LDA (VWN) run on Mn2AlB2 MAB phase (Cmmm), +2.4% biaxial strain in the (100) plane finished: density of states within about 0.2 eV of the Fermi energy = 0.602 states/eV per atom, spin polarization around the Fermi energy = 32.56 %, largest local spin magnetic moment μ_spin = 0.449 μB [measured: unstrained Mn2AlB2 (Cmmm): ordered moment 0.71 μB (for Mn, 1.6 K, neutron powder diffraction)]
DFT-PBEsol run on Lu3ScHfN4 (Cm), +4.5% [010]/[100] shear strain finished: density of states within about 0.2 eV of the Fermi energy = 0.294 states/eV per atom, energy relative to the unstrained structure = 9.332 meV atom⁻¹, τ = 4.848 GPa
r2SCAN+D3(BJ) run on TiMoS4 (P-6m2), +2% biaxial strain in the (0001) plane finished: density of states within about 0.2 eV of the Fermi energy = 0.344 states/eV per atom, energy relative to the unstrained structure = 10.79 meV atom⁻¹, mean in-plane stress σ_∥ (positive = tensile) = 4.736 GPa
DFT-r2SCAN run on Cr3Si-type Nb3Pt, -3% biaxial strain in (110), no Poisson relaxation finished: density of states within about 0.2 eV of the Fermi energy = 1.148 states/eV per atom, energy relative to the unstrained structure = 50.49 meV atom⁻¹, mean in-plane stress σ_∥ (positive = tensile) = -16.97 GPa
DFT-PBEsol run on ordered In0.5Ga0.5As0.5Sb0.5 (P3m1) finished: density of states within about 0.2 eV of the Fermi energy = 0.116 states/eV per atom
r2SCAN-L run on HI (Fm-3m), at 1.5 GPa finished: density of states within about 0.2 eV of the Fermi energy = 0.573 states/eV per atom, avg. Fermi velocity v_F = 5.031 10⁵ m/s
DFT-HSE06 run on AlB2-type TaB2 (P6/mmm), +2.4% [0001]/[11-20] shear strain finished: density of states within about 0.2 eV of the Fermi energy = 0.272 states/eV per atom, avg. Fermi velocity v_F = 10.54 10⁵ m/s
DFT (LDA) run on TaPt2 (Fd-3m), on the lattice of TaCo2 finished: density of states within about 0.2 eV of the Fermi energy = 0.698 states/eV per atom